Simulation summary

| compound | space group | case | experimental value | method | remark | result |
|---|---|---|---|---|---|---|
| (100)-oriented triclinic KHSe3 surface | P-1 | 12.6 Å thick film | - | PBEsol+D3(BJ) | doubtful: it includes the strain energy of another functional's geometry | surface energy per unit area 0.42 J m⁻² |
| rhombohedral Ca3Ta3WN7Cl | R3m | widely separated impurity pair | - | PBEsol | - | density of states within about 0.4 eV of the Fermi energy 0.291 states/eV per atom |
| Hf2Pd9Bi | P4/mmm | - | - | vdW-DF2 | - | density of states within about 0.4 eV of the Fermi energy 0.336 states/eV per atom |
| hexagonal intermetallic Mg14ZnGa | P-6m2 | - | - | r²SCAN-L | - | density of states within about 0.4 eV of the Fermi energy 0.364 states/eV per atom |
| monoclinic Ga5Al3As6Sb2 | Pm | antimony-site tin (SnSb) (next to 1 Al and 3 Ga), sublattice concentration 1/4 | - | HSE06 | doubtful | substitution energy 1.17 eV |
| (100)-oriented monoclinic AuAsTe surface | C2/m | 5.7 Å thick film | - | r²SCAN | - | E_vac − E_CBM 3.87 eV |
| orthorhombic K5H4F | Immm | - | - | r²SCAN | - | calculated direct band gap 4.173 eV |
| rock salt CdTe | - | - | CdTe (F-43m): volume 34.01 Å³/atom (diffraction) | rMS-RPBEl | - | V/N 28.2 A^3/atom |